First-principles data

Within DFT (r2SCAN), RbNbO3 (space group P-1) is found to have a net magnetization of 0.00 μ_B/atom.

a (211)-oriented Al4BiSb3 surface (space group I-42m, #121) was studied in DFT (r2SCAN), where its γ_surf equals 0.67 J m-2.

Ag2VO2(PO4) (space group C2/m, #12) was studied in DFT (r2SCAN), where its depth of the electron polaron state below the conduction band minimum equals 1.15 eV and its energy gain on self-trapping of an excess electron equals 0.51 eV.

Within r2SCAN+rVV10, CsTi3GaBi4 (space group P6/mmm, #191) is found to have a bulk elastic modulus of 31 GPa.

Na5Ir8B8 (space group I4/mmm, #139) was studied in r2SCAN+rVV10, where its net magnetization equals 0.00 μ_B/atom.

a (001)-oriented Cs2NdCl5 surface (space group Pnma, #62) was studied in r2SCAN+rVV10 (remark: 4f levels left out), where its valence band maximum below the vacuum level equals 6.75 eV.

Within DFT (r2SCAN), ScNi4As2 (space group P4_2/mnm, #136) is found to have an average formation energy E_f for a vacancy set of 1.06 eV.

TlNb2S4 (space group R-3m, #166) (no spin) was studied in r2SCAN+rVV10, where its V/N equals 20.1 Å^3/atom.

Hf3SiO8 (space group P-43m) was studied in hybrid DFT (HSE06), where its calculated direct gap Eg^dir equals 6.07 eV and its calculated band gap with SOC equals 6.03 eV.

Within r2SCAN+rVV10, MgZn2Cl6 (space group I212121) is found to have a ρ_calc of 2.73 g cm⁻³, an energy above the convex hull of competing phases of 45 meV per atom and a cohesive energy per atom of 3.10 eV per atom.

W(N3)6 (space group P-3) was studied in derived from HSE06, and from the study of self-trapping (r2SCAN+rVV10, with the carrier's self-interaction removed), with any spin-orbit correction, where its calculated bandgap with any SOC correction, minus the depth of the hole polaron level equals 1.60 eV.

a (331)-oriented Ni2ZnAl surface (space group Fm-3m, #225) (no spin) was studied in DFT (r2SCAN), where its γ_surf equals 1.95 J m-2.

Within DFT (r2SCAN), MnNb3O6 (space group C2/m, #12) is found to have a bulk elastic modulus of 194 GPa.

alpha-SrHfSe3 was studied in r2SCAN+rVV10, where its ρ_calc equals 6.41 g cm⁻³, its energy above the convex hull of competing phases equals 25 meV per atom and its cohesive energy per atom equals 5.21 eV per atom.

Within RPBE, a (0001)-oriented Nb2Mo3Ni7P11S2 surface (space group P3m1, #156) (remark: on the first side of (0001), nearest to S) is found to have an activation barrier Ea for dissociating gaseous CH4 on the surface, calculated with the RPBE functional of 3.27 eV and an ETS for CH4 dissociation in RPBE of 3.27 eV.

Within DFT (r2SCAN), a (10-10)-oriented K7AsTeS surface (space group P6_3mc, #186) (remark: on (10−10), N next to K, H to As and K) is found to have a r2SCAN activation energy for NH3 dissociation from the gas phase of 0.21 eV, a ΔE‡_diss(NH3*, r²SCAN) of 0.78 eV and an ETS for NH3 dissociation in r2SCAN of 0.21 eV.

CrRuP (space group P-62m, #189) was studied in DFT (PBEsol), where its ρ_calc equals 8.05 g cm⁻³, its energy above the convex hull of competing phases equals 43 meV per atom and its electronic DOS g(EF) equals 0.48 per eV per atom.

NiAs-type MgSe was studied in HSE06 with spin-orbit coupling where it matters, at 300 K, where its valence-band DOS effective mass md* from HSE06 equals 1.05 m_0.

PbBi30TcSe40S8 (space group P1, #1) was studied in r2SCAN+rVV10, where its V/N equals 29.4 Å^3/atom.

Within r2SCAN+U, CeCoO4 (space group I4_1/a, #88) is found to have a V/N of 12.2 Å^3/atom.

a (001)-oriented TaPt5Be surface (space group P4/mmm, #123) was studied in DFT (r2SCAN), where its γ_surf equals 1.86 J m-2.

TlBO3 (space group C2/c, #15) was studied in r2SCAN+rVV10, where its net magnetization equals 0.00 μ_B/atom.

Ba3Sc10Ru8 (space group Cmcm, #63) was studied in DFT (r2SCAN) (remark: the magnetic order is undecided), where its net magnetization equals 0.00 μ_B/atom.

Within DFT (r2SCAN), TaRu3C (space group Pm-3m, #221) is found to have a ρ_calc of 12.63 g cm⁻³, an energy above the convex hull of competing phases of 206 meV per atom, a cohesive energy per atom of 6.97 eV per atom and an electronic DOS g(EF) of 0.64 per eV per atom.

KMn5Ge3 (space group P4/mmm, #123) was studied in DFT (r2SCAN), where its shear modulus μ equals 38 GPa and its elastic modulus (E) equals 91 GPa.

TlInTe (space group P-3m1, #164) was studied in r2SCAN+rVV10, where its V/N equals 32.4 Å^3/atom.

Within an optimally tuned hybrid (PBE-based, with a spin-orbit correction), SiOSe (space group Pnma, #62) is found to have an excess of the minimum direct energy gap over Eg as predicted by the optimally tuned hybrid of 0.52 eV.

Within r2SCANh, AgCrSe2 (space group R3m, #160) is found to have a V/N of 21.2 Å^3/atom. As measured, it has a volume of 20.74 Å³/atom (300 K, diffraction).

a (110)-oriented Cr3Se4 surface (space group Fd-3m, #227) was studied in DFT (r2SCAN), where its γ_surf equals 0.77 J m-2.

SrTe2 (space group I4/mcm, #140) was studied in r2SCAN+rVV10, where its V/N equals 34.5 Å^3/atom.

Interstitial Cu in In4TeSe5 (space group Imma) was studied in r2SCAN+rVV10, where its binding energy of a single interstitial Cu atom equals -0.08 eV, its lattice volume expansion due to a single copper interstitial equals 4.4 Å^3 and its Δμ_tot of the cell upon incorporation of a single Cu atom equals 0.00 Bohr magnetons.

Within r2SCAN+rVV10, Cs6RbSiAs7S15 (space group P1, #1) is found to have a V/N of 31.5 Å^3/atom.